scheelite-type yttrium vanadate by DFT (PBEsol) → arithmetic mean of the Voigt and Reuss shear moduli 60.62 GPa, isotropic Young's modulus in the Voigt–Reuss–Hill (VRH) scheme 160.8 GPa, C11 250.3 GPa, C12 127.3 GPa, C13 104.0 GPa [experimental value: YVO4 (I41/amd): Young's modulus 133 GPa]
CuGaSn (F-43m) by SevenNet-l3i5 (machine-learned potential) → arithmetic mean of the Voigt and Reuss shear moduli 12.11 GPa, isotropic Young's modulus in the Voigt–Reuss–Hill (VRH) scheme 34.17 GPa, C11 81.17 GPa, C12 55.65 GPa, C44 11.69 GPa, VRH Poisson's ratio 0.411
ZnSiPSb (Cc) by MACE-MPA-0 (machine-learned potential) → arithmetic mean of the Voigt and Reuss shear moduli 29.64 GPa, isotropic Young's modulus in the Voigt–Reuss–Hill (VRH) scheme 77.63 GPa, highest Γ-point phonon frequency of the simulation cell 409.7 cm⁻¹, VRH Poisson's ratio 0.310, polycrystalline longitudinal sound velocity 4.957 km s⁻¹, transverse acoustic velocity v_T in polycrystalline form 2.602 km s⁻¹
LuAuOS (Cmme) by DFT (PBEsol) → arithmetic mean of the Voigt and Reuss shear moduli 35.85 GPa, isotropic Young's modulus in the Voigt–Reuss–Hill (VRH) scheme 96.05 GPa, VRH Poisson's ratio 0.340, polycrystalline longitudinal sound velocity 3.748 km s⁻¹, transverse acoustic velocity v_T in polycrystalline form 1.847 km s⁻¹, θ_D^el 242.1 K
ZrSn2S6 (R-3) by DFT-LDA → arithmetic mean of the Voigt and Reuss shear moduli 21.27 GPa, isotropic Young's modulus in the Voigt–Reuss–Hill (VRH) scheme 53.96 GPa, C11 116.6 GPa, C12 38.26 GPa, C13 19.34 GPa, C33 33.88 GPa
Ga2Al4N5As (Cm) by PET-OMat-S (machine-learned potential) → arithmetic mean of the Voigt and Reuss shear moduli 79.28 GPa, isotropic Young's modulus in the Voigt–Reuss–Hill (VRH) scheme 201.0 GPa, VRH Poisson's ratio 0.268, empirically predicted hardness H_V 11.97 GPa, polycrystalline longitudinal sound velocity 7.614 km s⁻¹, transverse acoustic velocity v_T in polycrystalline form 4.288 km s⁻¹
Mn3Pb (P63/mmc) by r2SCAN meta-GGA (remark: doubtful) → arithmetic mean of the Voigt and Reuss shear moduli 39.91 GPa, isotropic Young's modulus in the Voigt–Reuss–Hill (VRH) scheme 98.26 GPa, C11 97.84 GPa, C12 33.53 GPa, C13 40.04 GPa, C33 132.5 GPa
Sr2CdSe2F2 (P-4m2) by PET-MAD-S 1.6 (machine-learned potential) → arithmetic mean of the Voigt and Reuss shear moduli 28.69 GPa, isotropic Young's modulus in the Voigt–Reuss–Hill (VRH) scheme 73.05 GPa, C11 105.8 GPa, C12 20.60 GPa, C13 37.00 GPa, C33 81.92 GPa
Ag2CdGeSe3Te (Cm) by vdW-DF2 → arithmetic mean of the Voigt and Reuss shear moduli 10.58 GPa, isotropic Young's modulus in the Voigt–Reuss–Hill (VRH) scheme 28.80 GPa, VRH Poisson's ratio 0.361, polycrystalline longitudinal sound velocity 3.111 km s⁻¹, transverse acoustic velocity v_T in polycrystalline form 1.450 km s⁻¹, θ_D^el 153.8 K
MgZn2S2Se (I-4m2) by PET-MAD-S 1.6 (machine-learned potential) → arithmetic mean of the Voigt and Reuss shear moduli 27.82 GPa, isotropic Young's modulus in the Voigt–Reuss–Hill (VRH) scheme 73.03 GPa, C11 111.3 GPa, C12 29.94 GPa, C13 53.55 GPa, C33 87.45 GPa
La2Pd2SnAs (P-6m2) by PET-OMAD-S (machine-learned potential) → arithmetic mean of the Voigt and Reuss shear moduli 19.04 GPa, isotropic Young's modulus in the Voigt–Reuss–Hill (VRH) scheme 52.93 GPa, C11 135.4 GPa, C12 109.3 GPa, C13 63.42 GPa, C33 71.16 GPa
KF3 (R-3m) by PET-MAD-S 1.6 (machine-learned potential) → arithmetic mean of the Voigt and Reuss shear moduli 11.76 GPa, isotropic Young's modulus in the Voigt–Reuss–Hill (VRH) scheme 31.08 GPa, C11 49.28 GPa, C12 21.11 GPa, C13 8.98 GPa, C33 88.46 GPa
ordered Cd0.75Hg0.25S0.5Te0.5 (R3m) by PET-OMAD-S (machine-learned potential) → arithmetic mean of the Voigt and Reuss shear moduli 15.00 GPa, isotropic Young's modulus in the Voigt–Reuss–Hill (VRH) scheme 40.76 GPa, C11 71.53 GPa, C12 36.84 GPa, C13 33.82 GPa, C33 81.14 GPa
ordered LiCdP0.5As0.5 (R3m) by DFT (PBEsol) → arithmetic mean of the Voigt and Reuss shear moduli 35.77 GPa, isotropic Young's modulus in the Voigt–Reuss–Hill (VRH) scheme 88.59 GPa, C11 105.8 GPa, C12 33.00 GPa, C13 30.14 GPa
ordered Cd0.5Hg0.5Se0.25Te0.75 (R3m) by Stillinger-Weber (force field) → arithmetic mean of the Voigt and Reuss shear moduli 18.15 GPa, isotropic Young's modulus in the Voigt–Reuss–Hill (VRH) scheme 47.93 GPa, C11 71.35 GPa, C12 32.90 GPa, C13 29.77 GPa, C33 73.16 GPa
Sb2Te3 (antimony tritelluride) (P21/m) by MACE-MPA-0 (machine-learned potential) → arithmetic mean of the Voigt and Reuss shear moduli 8.65 GPa, isotropic Young's modulus in the Voigt–Reuss–Hill (VRH) scheme 22.33 GPa, VRH Poisson's ratio 0.290, polycrystalline longitudinal sound velocity 2.243 km s⁻¹, transverse acoustic velocity v_T in polycrystalline form 1.219 km s⁻¹, θ_D^el 122.9 K [experimental value: Sb2Te3 (R-3m): shear modulus 18 GPa (polycrystal, 300 K, resonant ultrasound), Young's modulus 45 GPa (polycrystal, 300 K, resonant ultrasound), longitudinal speed of sound 2.95 km/s (polycrystal, 300 K, resonant ultrasound), transverse speed of sound 1.75 km/s (polycrystal, 300 K, resonant ultrasound), Debye temperature 160 K]
MoTi3C4 (I4/mmm) by PET-MAD-S 1.6 (machine-learned potential) → arithmetic mean of the Voigt and Reuss shear moduli 163.1 GPa, isotropic Young's modulus in the Voigt–Reuss–Hill (VRH) scheme 404.4 GPa, C11 557.8 GPa, C12 112.8 GPa, C13 111.0 GPa, C33 550.2 GPa
Al8Ga (I4/mmm) by PET-MAD-S 1.6 (machine-learned potential) → arithmetic mean of the Voigt and Reuss shear moduli 25.48 GPa, isotropic Young's modulus in the Voigt–Reuss–Hill (VRH) scheme 68.91 GPa, C11 115.1 GPa, C12 54.47 GPa, C13 64.25 GPa, C33 103.6 GPa
CrNiSe2 (P-31m) by PET-OMat-S (machine-learned potential) (remark: not the ground state) → arithmetic mean of the Voigt and Reuss shear moduli 27.77 GPa, isotropic Young's modulus in the Voigt–Reuss–Hill (VRH) scheme 75.10 GPa, C11 132.9 GPa, C12 83.50 GPa, C13 57.97 GPa, C33 110.0 GPa
ZnCdSi2As4 (I-4) by PET-MAD-S 1.6+D3(BJ) (machine-learned potential) → arithmetic mean of the Voigt and Reuss shear moduli 39.35 GPa, isotropic Young's modulus in the Voigt–Reuss–Hill (VRH) scheme 99.35 GPa, C11 107.1 GPa, C12 51.79 GPa, C13 52.85 GPa, C33 98.33 GPa
In3Ga3P4As2 (P3m1) by PET-MAD-S 1.6+D3(BJ) (machine-learned potential) → arithmetic mean of the Voigt and Reuss shear moduli 35.93 GPa, isotropic Young's modulus in the Voigt–Reuss–Hill (VRH) scheme 91.90 GPa, C11 118.2 GPa, C12 48.75 GPa, C13 34.08 GPa, C33 154.7 GPa
ordered Sn0.6Si0.4 (Imm2) by PET-OMAD-S (machine-learned potential) → arithmetic mean of the Voigt and Reuss shear moduli 22.31 GPa, isotropic Young's modulus in the Voigt–Reuss–Hill (VRH) scheme 58.75 GPa, VRH Poisson's ratio 0.317, empirically predicted hardness H_V 3.368 GPa, polycrystalline longitudinal sound velocity 4.143 km s⁻¹, transverse acoustic velocity v_T in polycrystalline form 2.145 km s⁻¹
ScHfPtZn (P4mm) by PET-OMAD-S (machine-learned potential) → arithmetic mean of the Voigt and Reuss shear moduli 42.97 GPa, isotropic Young's modulus in the Voigt–Reuss–Hill (VRH) scheme 114.2 GPa, C11 140.2 GPa, C12 106.6 GPa, C13 87.35 GPa, C33 155.5 GPa
Ti4Mo3Cu (Pmmm) by MACE-MPA-0 (machine-learned potential) → arithmetic mean of the Voigt and Reuss shear moduli 35.66 GPa, isotropic Young's modulus in the Voigt–Reuss–Hill (VRH) scheme 98.20 GPa, VRH Poisson's ratio 0.377, polycrystalline longitudinal sound velocity 4.991 km s⁻¹, transverse acoustic velocity v_T in polycrystalline form 2.218 km s⁻¹, θ_D^el 298.6 K